Pt$_{3}$SSe$_{2}$Te$_{3}$ [Cm], neutral selenium vacancy ($\mathrm{V_{Se}}$) (site 2 of 2), 27-atom cell, μ$_{i}$ = μ$_{i}$(pure element) by r2SCAN+rVV10 → defect formation energy 1.84 eV
AgCd$_{2}$GaSe$_{4}$ [I$\bar{4}$2m] by BEEF-vdW → calculated largest energy gap near the Fermi level 0.507 eV, calculated energy separation between the highest filled and lowest empty states 0.507 eV; vs expt.: AgCd2GaSe4 (Pmn21): band gap 1.7 eV (293 K, optical absorption edge)
MgY$_{2}$O$_{4}$ [Imma], zirconium replacing yttrium ($\mathrm{Zr_{Y}}$) (6-fold site), 1 out of 8 by HSE12 (remark: doubtful) → total spin moment per cell 0.250 μ_B, largest single-site spin moment (m$_{max}$) 0.107 μ_B
Cd2TiO4 [P4322] by r²SCAN → median ħω of optical transitions 6.365 eV
Sr$_{5}$Nb$_{2}$V$_{2}$O$_{15}$ [P3m1] by PET-OMAD-S (machine-learned potential) (remark: doubtful: the cell and its end members may not have kept one structure) → enthalpy of mixing ΔH$_{mix}$ from the P$\bar{3}$m1 end members Sr$_{5}$Nb$_{4}$O$_{15}$ and Sr$_{5}$V$_{4}$O$_{15}$ 7.48 meV/atom
VRhNiZn [P4mm] by r²SCAN → calculated band gap 0.00 eV
K$_{2}$AcBiTe$_{4}$ [P2/m] by PBEsol → bulk modulus B 26 GPa
YSc$_{2}$Al$_{2}$N$_{5}$ [C2/m] by r²SCAN → m$_{e}$* 0.41 m₀